First-principles data

r2SCAN+SOC gives skutterudite Os4LaSb12 (remark: doubtful) a density of states within about 0.4 eV of the Fermi level of 0.299 states/eV per atom. LDA+U predicts that Ni2AlO4 (Fd-3m) has a density of states within about 0.4 eV of the Fermi level of 0.329 states/eV per atom, a spin polarisation near the Fermi level of 99.96 % and a largest spin moment on one atom of 1.571 μB. revTPSS predicts that Ti8Si5Ge3 (Cm) (at 4 GPa) has a density of states within about 0.4 eV of the Fermi level of 0.537 states/eV per atom. DFT-LDA predicts that C14 Laves phase NbFe2 (P63/mmc) (remark: doubtful) has a density of states within about 0.4 eV of the Fermi level of 1.342 states/eV per atom, a spin polarisation near the Fermi level of 0.58 % and a largest spin moment on one atom of 0.639 μB. DFT (PBE) predicts that TaNbW2Se8 (P-6m2) (-0.5% uniaxial strain along [11-20]) has a density of states within about 0.4 eV of the Fermi level of 0.367 states/eV per atom. DFT (PBE) predicts that tetragonal SiZr2NbO8 (P-4m2) has a density of states within about 0.4 eV of the Fermi level of 0.222 states/eV per atom. DFT (PBEsol) predicts that RuCo2NiSi8 (P2/m) (-3.6% biaxial strain in the (100) plane, other dimensions held) has a density of states within about 0.4 eV of the Fermi level of 0.320 states/eV per atom. DFT (PBEsol) gives orthorhombic Ni2ZnO4 (Imma) (-1.5% uniaxial strain along [100]) a density of states within about 0.4 eV of the Fermi level of 0.548 states/eV per atom, a spin polarisation near the Fermi level of 14.14 %, a largest spin moment on one atom of 0.984 μB, an energy relative to the unstrained cell of 0.924 meV/atom and a uniaxial stress, positive in tension of -2.235 GPa. DFT (PBEsol) gives hexagonal Fe6ZrGe6 (P6/mmm) (+2.4% biaxial strain in the (11-20) plane, other dimensions held) a density of states within about 0.4 eV of the Fermi level of 0.925 states/eV per atom, a spin polarisation near the Fermi level of -25.30 %, a largest spin moment on one atom of 1.802 μB, an energy relative to the unstrained cell of 16.38 meV/atom and a mean in-plane stress, positive in tension of 7.003 GPa. As measured, unstrained Fe6ZrGe6 (P6/mmm) has an ordered moment of 1.96 μB (for Fe, 2 K, powder neutron diffraction). DFT (PBEsol) predicts that LaNi3 (R-3m) (-1% biaxial strain in the (0001) plane) (remark: doubtful) has a density of states within about 0.4 eV of the Fermi level of 0.811 states/eV per atom. r2SCAN meta-GGA predicts that hexagonal ZnLiC12 (P6/mmm) has a density of states within about 0.4 eV of the Fermi level of 0.125 states/eV per atom. DFT (PBEsol) gives cubic Cr4AlCuS8 (F-43m) (+1% biaxial strain in the (111) plane) (remark: doubtful) a density of states within about 0.4 eV of the Fermi level of 0.127 states/eV per atom and a spin polarisation near the Fermi level of 29.38 %. DFT (PBEsol) predicts that hexagonal Sn6Mn6Mg (P6/mmm) (spins ferromagnetic) has a density of states within about 0.4 eV of the Fermi level of 0.607 states/eV per atom, a spin polarisation near the Fermi level of -29.08 % and a largest spin moment on one atom of 2.314 μB. When Sn6Mn6Mg (P6/mmm) is measured, the ordered moment is 2.32 μB (powder, for Mn, 2 K, neutron diffraction). DFT (PBEsol) gives orthorhombic Cr3MoO8 (Cmmm) (at 3 GPa) a density of states within about 0.4 eV of the Fermi level of 0.364 states/eV per atom, a spin polarisation near the Fermi level of 74.75 % and a largest spin moment on one atom of 2.497 μB. DFT (PBE) gives orthorhombic TiNb3O8 (Cmmm) (-4.5% uniaxial strain along [010], other dimensions held) a density of states within about 0.4 eV of the Fermi level of 0.551 states/eV per atom, an energy relative to the unstrained cell of 38.24 meV/atom and a uniaxial stress, positive in tension of -23.98 GPa. LAK gives orthorhombic Ti3NbO8 (Pmm2) (+3% biaxial strain in the (100) plane) a density of states within about 0.4 eV of the Fermi level of 0.520 states/eV per atom. DFT-LDA predicts that tetragonal CdSn2O3 (P4/nmm) has a density of states within about 0.4 eV of the Fermi level of 0.193 states/eV per atom. DFT-LDA predicts that HfVS4 (P-3m1) has a density of states within about 0.4 eV of the Fermi level of 0.455 states/eV per atom, a spin polarisation near the Fermi level of 48.53 % and a largest spin moment on one atom of 0.943 μB. DFT (PBE) gives tetragonal Fe5B2Si (I4/mcm) (-0.75% uniaxial strain along [001]) a density of states within about 0.4 eV of the Fermi level of 0.847 states/eV per atom, a spin polarisation near the Fermi level of -39.98 %, a largest spin moment on one atom of 2.128 μB, an energy relative to the unstrained cell of 0.436 meV/atom and a uniaxial stress, positive in tension of -1.595 GPa. optB88-vdW predicts that hexagonal Mo5HfN6 (P-6m2) has a density of states within about 0.4 eV of the Fermi level of 0.632 states/eV per atom. AM05 gives tetragonal Cd5Li2 (P4/mbm) (remark: doubtful) a density of states within about 0.4 eV of the Fermi level of 0.293 states/eV per atom. SCAN gives orthorhombic trinickel boride (Pnma) (at 12 GPa) a density of states within about 0.4 eV of the Fermi level of 0.789 states/eV per atom. DFT (PBEsol) predicts that trigonal Al2AgCo (P3m1) (on the lattice of CoCuAl2) has a density of states within about 0.4 eV of the Fermi level of 0.559 states/eV per atom, a spin polarisation near the Fermi level of -31.05 % and a largest spin moment on one atom of 1.672 μB. vdW-DF-cx gives monoclinic TiZrN2 (C2/m) (-4.5% uniaxial strain along [001], other dimensions held) a density of states within about 0.4 eV of the Fermi level of 0.367 states/eV per atom. SCAN gives orthorhombic WNb3O8 (Immm) a density of states within about 0.4 eV of the Fermi level of 0.406 states/eV per atom. DFT (PBEsol) predicts that monoclinic PbSiCSn (Cm) (at 1 GPa) has a density of states within about 0.4 eV of the Fermi level of 0.331 states/eV per atom. GFN1-xTB (tight binding) predicts that trigonal NbSSe (P-3m1) (P-3m1 order with 15% unlike pairs) has a density of states within about 0.4 eV of the Fermi level of 1.046 states/eV per atom and an energy relative to the P-6m2 order with 30% unlike pairs of -4.623 meV/atom. DFT-LDA gives trigonal AlYBN3 (P-3m1) a density of states within about 0.4 eV of the Fermi level of 0.284 states/eV per atom. PW91 gives V4AlC3 MAX phase (P63/mmc) a density of states within about 0.4 eV of the Fermi level of 0.422 states/eV per atom. DFT-LDA predicts that trigonal Ge2S3Se (P3m1) has a density of states within about 0.4 eV of the Fermi level of 0.178 states/eV per atom. DFT-LDA predicts that Ti3Ni4 (R-3) has a density of states within about 0.4 eV of the Fermi level of 0.902 states/eV per atom. PW91 predicts that orthorhombic TaHfN2 (Amm2) (+2% uniaxial strain along [001]) has a density of states within about 0.4 eV of the Fermi level of 0.315 states/eV per atom.